1. Ca2 O6 Pt1 Zn1 [P2$_{1}$/c, No. 14]: DFT (r2SCAN) stiffness matrix element C$_{11}$ 204 GPa, stiffness matrix element C$_{12}$ 111 GPa, stiffness matrix element C$_{13}$ 117 GPa, stiffness matrix element C$_{22}$ 216 GPa, stiffness matrix element C$_{23}$ 126 GPa, stiffness matrix element C$_{33}$ 216 GPa
2. Br6 Cs2 Na1 Ni1 [P$\bar{3}$m1, No. 164]: r2SCAN+U+rVV10 cesium electric field gradient (V$_{zz}$) 4.84 ×10²¹ V/m², cesium electric field gradient (EFG) asymmetry parameter 0.00, magnitude of the Cs quadrupole coupling constant 0.401 MHz, position of the highest-frequency peak in the cesium NQR spectrum 0.086 MHz, sodium electric field gradient (V$_{zz}$) -0.31 ×10²¹ V/m², sodium electric field gradient (EFG) asymmetry parameter 0.00
3. Au2 Ir1 Sn6 [Immm, No. 71]: DFT (r2SCAN) DOS at E$_{F}$ with SOC 0.42 per eV per atom
4. Ba3 S5 Sn1 [I4/mcm, No. 140]: r2SCAN with spin–orbit coupling hole-band spin splitting 0.00 meV, valence-band spin-splitting coefficient α 0.00 eV Å, energy separation of the spin-split conduction bands 0.00 meV, CB spin-splitting coefficient α 0.00 eV Å
5. orthorhombic perovskite EuRhO$_{3}$: DFT (r2SCAN) energy above the convex hull 0.0 meV/atom, cohesive energy 5.33 eV per atom, mass per unit volume 8.48 g/cc
6. CsCuSc2S4 [Cmcm]: DFT (r2SCAN) electron effective mass along the a axis 0.43 mₑ, effective electron mass in the c direction 3.1 mₑ, electron effective mass along b 5.6 mₑ
7. Bi2 Eu1 [Cmcm, No. 63]: r2SCAN+rVV10 compression modulus 44 GPa
8. Ba9 La3 Mg5 Nb7 O36 [Pmm2, No. 25]: DFT (r2SCAN) 5p-projected electron count per Ba site in the occupied bands 5.9, normalized first moment of the occupied Ba 5p projected density of states about the VBM -10.35 eV, 5d-projected electron count per La site in the occupied bands 1.1, normalized first moment of the occupied La 5d projected density of states about the VBM -2.42 eV, 4f-projected electron count per La site in the occupied bands 0.2, normalized first moment of the occupied La 4f projected density of states about the VBM -1.51 eV
9. Mn4 Ni1 Zr5 [P4/mmm, No. 123]: DFT (r2SCAN) (remark: metallic, and in good metals electrons carry most of the heat) B/G 1.97, longitudinal sound velocity 4.81 km/s, sound velocity v$_{T}$ (shear mode) 2.65 km/s, mean sound velocity v$_{m}$ 2.95 km/s, Debye temperature 333 K, minimum lattice thermal conductivity 0.81 W m⁻¹ K⁻¹
10. Pd1 Se2 Te2 [C2/m, No. 12]: r2SCAN+rVV10 G 13.1 GPa, Young's modulus 35.1 GPa, transverse contraction ratio 0.34, mass per unit volume 6.34 g/cc, incompressibility K 33.0 GPa, universal anisotropic index 2.6
11. Co7Ni9 [Pm-3m]: DFT (r2SCAN) unscreened Drude plasma energy 7.04 eV, plasmonic figure of merit −ε′/ε″ at 633 nm 0.36, solar-weighted absorptance of an optically thick sample 27 %, T$_{vis}$ of a 10 nm film 23 %, average interband dielectric loss factor ε″ over the 800–2500 nm band 26
12. Cu1 O3 Ta1 [R$\bar{3}$, No. 148]: DFT (r2SCAN) r2SCAN gap without SOC 1.67 eV; vs experiment: Cu1 O3 Ta1 (R-3c): band gap = 2.23 eV (powder, diffuse reflectance)
13. Mn4 Si7 [P$\bar{4}$c2, No. 116]: hybrid DFT (HSE06) computed band gap 0.94 eV; vs experiment: band gap = 0.6 eV (from intrinsic conduction above 500 C, compositions MnSi1.73 to MnSi1.75)
14. S3 Sc1 Y2 [P$\bar{3}$m1, No. 164]: DFT (r2SCAN) G 51.1 GPa, Young's modulus 131 GPa, transverse contraction ratio 0.28, mass per unit volume 4.42 g/cc, incompressibility K 101 GPa, universal anisotropic index 2.2
15. Zr4AlC2Se [P-6m2]: DFT (r2SCAN) selenium electric field gradient (V$_{zz}$) 8.52 ×10²¹ V/m², selenium electric field gradient (EFG) asymmetry parameter 0.00
16. Au1 Sb4 Sn5 [I4/mmm, No. 139]: r2SCAN+rVV10 formation energy per atom 0.01 eV per atom